Computed values

Crystal	Space group	System	Method	Remark	Result	measured
Sc5Al3N8	R-3m	at 4 GPa	PBEsol	doubtful: the gap is so narrow that the bands may be inverted	electron effective mass 0.30 m_e	-
Ti₄In₂CN	#164	-	MACE-MPA-0 (machine-learned potential)	-	bulk modulus 144 GPa	-
Al₆N₅As	#156	-	PET-OMat-S (machine-learned potential)	-	elastic constant C11 271.4 GPa; elastic constant C12 95.82 GPa; elastic constant C13 37.19 GPa; elastic constant C33 114.4 GPa; elastic constant C44 -277.9 GPa	-
BaCrO₂	#123	-1% biaxial strain in the (001) plane	PBE	-	lattice constant a 3.952 Å; lattice constant c 3.958 Å; density 5.947 g/cm³; mean distance to the nearest neighbour 2.181 Å; shortest distance from Ba to its first shell of neighbours 2.796 Å; longest distance from Ba to its first shell of neighbours 2.796 Å	-
half-Heusler YPdBi	-	-	vdW-DF2	-	theoretical band gap 0.0 eV	band gap 0.1 eV (4.6 K, scanning tunnelling spectroscopy)
V3O4	Fd-3m	-	PBEsol	-	volume 10 Å³/atom	-
diamond cubic Sn	-	-	PBEsol	-	volume 35 Å³/atom	volume 34.19 Å³/atom (diffraction)
InVSe₄	#14	-0.5% uniaxial strain along [010]	MACE-MPA-0 (machine-learned potential)	-	energy relative to the unstrained cell 0.145 meV/atom; uniaxial stress, positive in tension -0.423 GPa	-